1. Y<sub>3</sub>Rh<sub>7</sub>P<sub>4</sub> (C2/m): r2SCAN average volume per atom 16 A^3/atom
2. WAlSi (Fdd2): r2SCAN average volume per atom 14 A^3/atom
3. HfPdSi (Pnma): r2SCAN average volume per atom 16 A^3/atom; vs experimental value: volume 16.05 Å³/atom (diffraction)
4. MgGaF5 (C2/c): r2SCAN average volume per atom 12 A^3/atom
5. Ba<sub>2</sub>Cu<sub>2</sub>CoO<sub>2</sub>S<sub>2</sub> (I4/mmm): r2SCAN average volume per atom 17 A^3/atom
6. low-temperature trilithium arsenate: r2SCAN average volume per atom 10 A^3/atom
7. K<sub>3</sub>Se<sub>2</sub>S (P-62m): r2SCAN average volume per atom 33 A^3/atom
8. Li<sub>2</sub>GeN<sub>2</sub> (P2<sub>1</sub>/c): r2SCANh average volume per atom 10 A^3/atom
9. ordered Sr<sub>0.5</sub>Ca<sub>0.5</sub>O<sub>2</sub> (C2): r2SCAN+rVV10 average volume per atom 14 A^3/atom
10. AgZn<sub>2</sub>BO<sub>4</sub> (Pc): r2SCANh average volume per atom 11 A^3/atom
11. Mg3ZnSe4 (P-43m): HSE06 average volume per atom 26 A^3/atom
12. hexagonal Nb<sub>5</sub>Ge<sub>3</sub>: r2SCAN+rVV10 average volume per atom 17 A^3/atom
13. cubic perovskite rubidium manganese trifluoride: r2SCAN+rVV10 average volume per atom 15 A^3/atom
14. HfSb (Cmcm): rev-vdW-DF2 average volume per atom 23 A^3/atom
15. Ca2PdGa3 (Cm): r2SCAN average volume per atom 21 A^3/atom
16. HfGeH (Cmcm): r2SCAN average volume per atom 13 A^3/atom